Computed values

compound  symmetry  functional  atomic volume [Å³/atom]  measured
K2TiTeO6  R3  GGA-PBE  15.3  -
CsLuO2  P63/mmc  r²SCAN+rVV10  17.5  -
sudburyite (PdSb)  P63/mmc  r²SCAN  20.6  volume 20.10 Å³/atom (diffraction)
CrAsO4  I41md  r²SCAN+U  9.6  -
ramsdellite-type TiO2  -  r²SCAN  11.3  volume 11.43 Å³/atom (diffraction)
Tl2Zn3Se4  C222  r²SCAN+rVV10  24.6  -
KAu2Tl  Fm-3m  GGA-PBE  27.8  -
CaBiO3  P3  r²SCAN  14.4  -
BiSe2  C2/m  HSE06+D3  27.8  -
VMnSb  P-62m  r²SCAN  18.8  -
Na4CoO4F  C2/m  r²SCAN  13.1  -
Li8MgAs  P63mc  GGA-PBE  18.2  -
BaMg2O3  I4/mmm  r²SCAN  13.3  -
vacancy-ordered double perovskite Cs2SnCl6  Fm-3m  HSEsol  31.2  volume 30.78 Å³/atom (diffraction)
GdZnGe  P63/mmc  r²SCAN  20.6  -
Na3VOS3  Cmc21  GGA-PBE  21.8  volume 21.35 Å³/atom (diffraction)
Ba2Mg14Pd3  R-3m  r²SCAN  23.2  -
PtCu2Te  I-4  r²SCAN  17.1  -
BeB4  Pnma  GGA-PBE  8.3  -
GdOsB2  Pnma  GGA-PBE  12.7  -
RbTlBi2O4  C2  r²SCAN  21.6  -
KCo2S3  Cmcm  r²SCAN  22.1  -
Cs2SeBr6  Fm-3m  r²SCAN+rVV10  33.8  -
Mg4ZnO5  C2/m  r²SCANh  9.3  -